Calculated properties

With Stillinger-Weber (force field), we obtain for ordered Cd$_{0.6}$Hg$_{0.4}$S in Imm2 (biaxially strained by +1.5% in the (001) plane, cell otherwise fixed) an E(ε) − E(0) of 5.059 meV atom⁻¹ and an average in-plane normal stress (+ tensile, − compressive) of 2.098 GPa.

With DFT-PBEsol, we obtain for face-centered cubic Ir a volume per atom of 14.1 Å^3/atom. In experiments on Ir (Fm-3m), the volume is 14.15 Å³/atom (diffraction).